Computed values

Formula, Symmetry, observed, Method, Result
K2CuPdCl6, P21/m, -, r²SCAN+rVV10, energy above competing phases 45 meV/atom
HgAu2SnSe4, I-4, -, r²SCAN+rVV10, bulk modulus 25 GPa
NaMgSb, R-3m, NaMgSb (P4/nmm): volume 27.57 Å³/atom (diffraction), optB86b-vdW, volume 28 Å³ per atom
K3Cr4F12, Pmm2, -, r²SCAN+U, net magnetic moment 0.8 μB per atom
LuBi3O4Se2, Cm, -, r²SCAN+rVV10, calculated least direct gap 1.56 eV
Ca2EuP2, P-3m1, -, r²SCAN, formation energy -1.3 eV per atom
Fe2SiO4F, C2/c, -, r²SCAN+U, largest altermagnetic splitting 0.72 eV; mean altermagnetic splitting 0.264 eV; lead of the best altermagnetic order over the best other 17.2 meV per magnetic atom
RbMn4AsS3, Amm2, -, r²SCAN+rVV10, largest atomic moment 3.87 μB; magnetisation 0.00 T; lead of parallel spins over the best other order -513 meV per magnetic atom